Computed values

When Mg2Zn3Se2Te3 (R3m) is calculated with GGA-PBE, the lattice constant a is 4.326 Å, the lattice constant c is 53.02 Å, the density is 4.554 g/cm³ and the mean distance to the nearest neighbour is 2.628 Å.
We ran GGA-PBEsol on orthorhombic stannous sulfide (Pnma, #62) (+2% strain applied along the [001] axis) and found that its lattice constant a is 11.06 Å, its lattice constant b is 3.958 Å, its lattice constant c is 4.311 Å, its density is 5.306 g/cm³, its mean distance to the nearest neighbour is 2.637 Å and its shortest distance from Sn to its first shell of neighbours is 2.637 Å. Experimentally, SnS (Pnma) has a = 11.32, b = 4.05, c = 4.242 Å (diffraction, on the paper's own axes). Experimentally, unstrained SnS (orthorhombic, Pnma) has a density of 5.08 g/cm³.
When orthorhombic N3Sc2Y (Immm, #71) (at a pressure of 8 GPa) is calculated with GGA-PBE, the lattice constant a is 3.239 Å, the lattice constant b is 4.612 Å, the lattice constant c is 9.742 Å, the density is 5.039 g/cm³, the mean distance to the nearest neighbour is 2.250 Å and the shortest distance from Y to its first shell of neighbours is 2.306 Å.
When Li5AgCl6 (C2/m) is calculated with DFT-LDA, the lattice constant a is 18.63 Å, the lattice constant b is 3.562 Å, the lattice constant c is 6.204 Å, the density is 3.037 g/cm³, the mean distance to the nearest neighbour is 2.499 Å and the β of the conventional cell is 109.3 °.
When cubic Hf6Mn16Si7 (Fm-3m, #225) is calculated with GGA-PBE, the lattice constant a is 11.58 Å.
When YTaO4 (C2/m) (-2% uniaxial strain along [100]) is calculated with GGA-PBE, the lattice constant a is 13.30 Å, the lattice constant b is 4.018 Å, the lattice constant c is 7.208 Å, the density is 5.994 g/cm³, the mean distance to the nearest neighbour is 1.980 Å and the shortest distance from Ta to its first shell of neighbours is 1.846 Å. Experiment gives unstrained YTaO4 (phase not stated) a density of 7.5 g/cm³ (Nb-activated phosphor).
We ran r²SCAN on W4Mo3N7 (P-6m2) (+1.2% biaxial strain in the (11-20) plane) and found that its lattice constant a is 2.882 Å, its lattice constant c is 20.42 Å, its density is 12.80 g/cm³, its mean distance to the nearest neighbour is 2.177 Å, its shortest distance from Mo to its first shell of neighbours is 2.238 Å and its longest distance from Mo to its first shell of neighbours is 2.279 Å.
When monoclinic MoNbPt2 (Pm, #6) ((001) plane strained biaxially by +1%) is calculated with r²SCAN, the lattice constant a is 5.696 Å, the lattice constant b is 4.600 Å, the lattice constant c is 5.623 Å, the density is 15.08 g/cm³, the mean distance to the nearest neighbour is 2.762 Å and the shortest distance from Nb to its first shell of neighbours is 2.702 Å.
When orthorhombic zinc(II) sulfate (Pnma, #62) ((100) plane strained biaxially by -3%) is calculated with GGA-PBE, the lattice constant a is 8.881 Å, the lattice constant b is 6.629 Å, the lattice constant c is 4.700 Å, the density is 3.875 g/cm³, the mean distance to the nearest neighbour is 1.570 Å and the shortest distance from Zn to its first shell of neighbours is 1.990 Å. As measured, ZnSO4 (Pnma) has a = 8.58, b = 6.73, c = 4.77 Å (diffraction, on the paper's own axes). As measured, unstrained ZnSO4 (zinkosite, Pnma) has a density of 3.883 g/cm³ (298 K).
When a nanosheet of Al4SSe2Te is calculated with GGA-PBEsol, the lattice constant a is 3.766 Å, the lattice constant b is 6.497 Å, the mean distance to the nearest neighbour is 2.430 Å, the height between the outermost atoms is 5.133 Å, the shortest distance from Te to its first shell of neighbours is 2.618 Å and the longest distance from Te to its first shell of neighbours is 2.632 Å.
We ran GGA-PBEsol on HfZn (Pm-3m) and found that its lattice constant a is 3.255 Å, its density is 11.75 g/cm³ and its mean distance to the nearest neighbour is 2.819 Å.
When hexagonal trinickel nitride (P6322, #182) is calculated with GGA-PBE, the lattice constant a is 4.608 Å, the lattice constant c is 4.306 Å, the density is 7.973 g/cm³, the mean distance to the nearest neighbour is 1.881 Å, the shortest distance from N to its first shell of neighbours is 1.881 Å and the longest distance from N to its first shell of neighbours is 1.881 Å. In the lab, Ni3N (P6322) shows a = 4.616, c = 4.298 Å (hexagonal). In the lab, Ni3N (hexagonal, P6322) shows a density of 7.66 g/cm³.